Computed values

Task: estimate the WC result for ordered Al2Si0.5Ge1.5O7 (R-3m) (remark: doubtful: it includes the strain energy of another functional's geometry).
Answer: formation energy -2.29 eV/atom

Task: estimate the PBEsol result for ordered GaSb0.2As0.8 (I-4).
Answer: formation energy -0.27 eV/atom

Task: estimate the HSE06+BSE result for Mg3ZnO4 (Pmmm) (at 12 GPa).
Answer: refractive index at 589 nm with excitons 1.878

Q: What does PBEsol give for Pd5In (P-6m2)?
A: The phonon-limited resistivity at 300 K is 29.3 μΩ cm.

Q: What does BEEF-vdW give for Cu2CdTiSTe3 (Cm)?
A: The formation energy is -0.41 eV/atom.

Task: estimate the r2SCAN50 result for Sr2SnI6 (C2/m).
Answer: computed band gap 5.13 eV

Task: estimate the HSE06 result for Ti3RePt2 (P4/mmm) (remark: without LO-TO splitting).
Answer: highest zone-center phonon frequency 319 cm-1

Task: estimate the HLE16 result for Ba2In2O5 (I-42m).
Answer: mean electronic relative permittivity 3.586, long-wavelength refractive index (mean over directions) 1.894 and birefringence (extraordinary less ordinary index) -0.033

Task: estimate the PBEsol result for NaYOsH6 (F-43m) (under an applied pressure of 8 GPa) (remark: without LO-TO splitting).
Answer: highest zone-center phonon frequency 1985 cm-1

Task: estimate the SCAN+rVV10 result for 6H-ZnS (under an applied pressure of 4.5 GPa) (remark: doubtful: the cell isn't fully relaxed).
Answer: volume 18.3 Å³/atom
As measured, ZnS (4-layer polytype, P63mc) at ambient pressure has a volume of 19.81 Å³/atom (diffraction).

Task: estimate the HSE06 result for MoIr2 (Cmcm) (remark: doubtful: it includes the strain energy of another functional's geometry).
Answer: formation energy -0.34 eV/atom

Q: What does HSE06 give for LaN (Fddd) (on the lattice of LaO)?
A: The computed band gap is 0.00 eV.